Computed values

PBE run on NaAuTe (11-20) (#194), 9.4 Å thick layer finished: surface energy σ = 0.14 J/m²
LAK run on BiSb3S3Te3, neutral S on the Te site (site 1 of 3) in a sheet, calculated in a cell of 20 atoms (remark: doubtful) finished: electron affinity (EA) = 4.68 eV
PBEsol run on ZrRuSi2 (010) (#26), 21.2 Å thick layer finished: E_vac − EF = 3.05 eV
PBEsol run on Fe2Co4Ni, (100) film, about 10 Å thick (on the ordered crystal's own axes), with Ir for the outermost Co finished: total magnetic moment per atom = 1.56 Bohr magnetons per atom
r2SCAN+rVV10 run on MoSeTe (#187), neutral Se on the Te site, relative to the pure elements, supercell of 24 atoms (remark: doubtful: it includes the strain energy of another functional's geometry) finished: ΔEf = -0.78 eV
PBEsol run on InAlO3 (#155) finished: atomic volume = 10.6 A^3/atom
PBEsol run on In2Ga3N5 (#5) finished: average electron effective mass = 0.08 m₀
PBEsol run on Sc2InGaN4 (P21/m), Cd substituting for Ga, 1 in 4 finished: theoretical largest energy gap near the Fermi level = 1.006 eV, theoretical energy separation between the highest filled and lowest empty states = 0.000 eV
HSE06@PBE run on WMoS4 (#8) finished: theoretical bandgap = 1.31 eV [expt.: WMoS4 (alloy, P63/mmc): band gap = 1.4 eV (photoluminescence at ambient conditions)]
PBE run on ScGa2AlO6 (#146) finished: lattice constant a = 5.089 angstrom, c-axis length = 13.58 angstrom
LDA run on InGa2P2As (#8), neutral As monovacancy, relative to the pure elements, supercell of 36 atoms (remark: doubtful: it includes the strain energy of another functional's geometry) finished: ΔEf = 3.35 eV
PBE run on KRbCrF6 (F-43m) finished: total magnetic moment per atom = 0.22 Bohr magnetons per atom
PBE run on MgZnO2 (11-20) (#166), 6.1 Å thick layer finished: surface energy σ = 1.62 J/m²
LDA run on MgPb (#123) finished: atomic volume = 24.6 A^3/atom
PET-MAD-S 1.6 (machine-learned potential) run on Zr4GeC3 (#215) finished: E_form = -0.24 eV atom⁻¹
PBE run on δ′-NbN (P63/mmc), (10-10) surface, 7.7 Å film finished: surface energy σ = 2.15 J/m²
WC run on GeBiScTe4, neutral Te vacancy (next to 3 Ge and 3 Sc) in a sheet, 28-atom cell (remark: doubtful) finished: electron affinity (EA) = 4.64 eV
PBE+D3(BJ) run on LiCa4GaAs4 (Cm), (010) surface, 4.2 Å film finished: ionization potential (IP) = 4.48 eV
revPBE run on tin diselenide (001) (#227), 11.1 Å thick layer (remark: doubtful: it includes the strain energy of another functional's geometry) finished: surface energy σ = 0.14 J/m²
LDA run on 1T-titanium disulfide, vanadium substitutional on Ti, +1% (0001) epitaxial strain, dopant fraction 1/9 (remark: doubtful: the moment doesn't fit the electron count, so bands are partly filled on this k-mesh) finished: total spin moment ms of the cell = 0.745 Bohr magnetons, maximum atom-resolved spin moment = 0.595 Bohr magnetons
r2SCAN run on Zr2Pt2SeS7, freestanding sheet (remark: doubtful) finished: ionization potential (IP) = 6.49 eV
PBE run on ScInAl2O6 (Imm2) (remark: doubtful) finished: hole conductivity effective mass (directional harmonic mean) = 1.418 m₀
PBEsol run on Li3Sb (Fm-3m), (110) surface, 9.2 Å film finished: surface energy σ = 0.60 J/m²
PBEsol run on Ti2Pt2GeSi (11-20) (#160), 6.2 Å thick layer finished: surface energy σ = 2.22 J/m²